First-principles data

Compound & Space group & Case & Functional & Remark & Volume [Å³/atom] & experimental value \\
\hline
Ir$_6$PtNi & P4/nmm, #129 & - & SevenNet-0 (machine-learned potential) & - & 14.3 & - \\
RbPaF6 & Cmme & at 5 GPa & r2SCAN+D3(BJ) & - & 15.5 & RbPaF6 (Cmme) at ambient pressure: volume = 17.73 Å³/atom (diffraction) \\
VPt4Si5 & P3m1 & - & DFT (PBEsol) & - & 15.9 & - \\
CuNiRu & Imm2, #44 & at 5 GPa & rev-vdW-DF2 & - & 11.9 & - \\
ordered NiSi$_{0.5}$Ge$_{0.5}$ & Fm$\bar{3}$m, #225 & - & DFT (PBEsol) & - & 11.8 & - \\
Zn$_3$HgBeSe$_5$ & C2, #5 & C2 order with 50% unlike pairs & HSE06 hybrid DFT & - & 22.9 & - \\
Y$_2$SrS$_3$ & P$\bar{3}$m1, #164 & P3m1 order with 33% unlike pairs & DFT (PBEsol) & - & 22.0 & - \\
Hg$_2$MgS$_3$ & Cc, #9 & +2.4% uniaxial strain along [010] & MACE-MPA-0 (machine-learned potential) & - & 25.9 & - \\
GaAuPdPt & P4mm, #99 & - & HSE06 hybrid DFT & - & 15.4 & - \\
MnCsBr$_3$ & P6$_3$/mmc, #194 & - & PBEsol+U & not the ground state & 32.3 & volume = 32.76 Å³/atom (diffraction) \\
Na3NO3Se & R3c & - & MACE-MPA-0 (machine-learned potential) & - & 15.3 & - \\
Be$_2$Hg$_3$Se$_4$Te & Imm2, #44 & - & r2SCAN meta-GGA & - & 24.7 & - \\
ZnPt$_2$Co & P4mm, #99 & - & DFT (PBEsol) & - & 13.4 & - \\
ordered AlP$_{0.75}$Sb$_{0.25}$ & P$\bar{4}$m2, #115 & - & r2SCAN meta-GGA & - & 22.5 & - \\
Al$_4$NiCuRh$_6$ & I4/mmm, #139 & +1.2% biaxial strain in the (001) plane & PET-OMat-S (machine-learned potential) & - & 13.5 & - \\
ordered La$_3$MnIn$_{0.5}$Ga$_{0.5}$S$_7$ & P3, #143 & no spin & r2SCAN+rVV10 & - & 22.4 & - \\
NiSr$_2$TeO$_6$ & I4/m, #87 & - & SevenNet-0+D3(BJ) (machine-learned potential) & not the ground state & 12.5 & NiSr2TeO6 (C2/m): volume = 12.33 Å³/atom (diffraction) \\
Zr$_2$BC & Cmcm, #63 & - & DFT (PBEsol) & - & 13.2 & - \\
Nb6AgPd3 & Amm2 & - & HSE06 hybrid DFT & - & 16.9 & - \\
MgGaInO$_4$ & R3m, #160 & - & revTPSS & - & 11.8 & - \\
Ti$_2$BiNaO$_6$ & C2/m, #12 & - & r2SCAN meta-GGA & - & 15.3 & - \\
ZnS & P3m1, #156 & - & r2SCAN meta-GGA & - & 19.6 & ZnS (10-layer polytype, P63mc): volume = 19.76 Å³/atom (diffraction) \\
InAu$_6$Pd & I4/mmm, #139 & - & PET-OMat-S (machine-learned potential) & - & 18.0 & - \\
CoTaZrSi$_2$ & I$\bar{4}$m2, #119 & - & r2SCAN meta-GGA & - & 15.9 & - \\